| Compound | Space group | System | Functional | Remark | Result | lab value |
|---|---|---|---|---|---|---|
| WMoSe4 | - | sheet, -2% biaxial strain in its plane | PW91 | - | harmonic mean of the directional hole effective masses 0.579 m_0 | - |
| NiAs-type titanium arsenide | - | -0.8% isotropic strain within the (0001) plane | DFT (PBEsol) | - | lowest zone-centre optic mode frequency (negative when imaginary) 190.5 cm^-1 | - |
| InAl2BN4 | No. 8 | - | r2SCAN+rVV10 | - | electron effective mass 0.33 m_0 | - |
| HfNbFe4 | No. 216 | - | DFT (PBEsol) | - | magnetic moment per atom 0.94 μB/atom | - |
| vanadium monoxide | No. 139 | at 4 GPa | DFT (PBE) | - | mean density of states in a window of roughly ±0.4 eV centred on EF 0.569 states/eV per atom; max. atomic spin moment ms 1.704 Bohr magnetons | - |
| Zn5SeTe4 | No. 82 | - | DFT (PBEsol) | - | average volume per atom 26.8 Å3/atom | - |
| SnCSi14 | No. 111 | - | GFN1-xTB (tight binding) | - | average volume per atom 20.8 Å3/atom | - |
| Ga7AlP8 | No. 115 | - | rSCAN | - | computed energy band gap 1.80 eV | - |
| Ti4MoN5 | No. 166 | - | DFT (PBE) | doubtful: it includes the strain energy of another functional's geometry | ΔEf -1.63 eV/atom | - |
| CoCu2 | No. 139 | - | DFT-LDA | - | average volume per atom 10.6 Å3/atom | - |
| ZrSnSi2O8 | No. 6 | - | DFT (PBEsol) | - | crystallographic density Dx 3.217 g/cm3; mean distance to the closest neighbouring atom 1.748 Å; unit-cell parameter a 4.155 Å; b 5.898 Å; c-axis length 8.300 Å; β angle of the conventional unit cell 90.49 degrees | - |
| sodium niobate | No. 161 | - | DFT (PBEsol) | - | average volume per atom 12.0 Å3/atom | volume = 11.93 Å³/atom (84 K, diffraction) |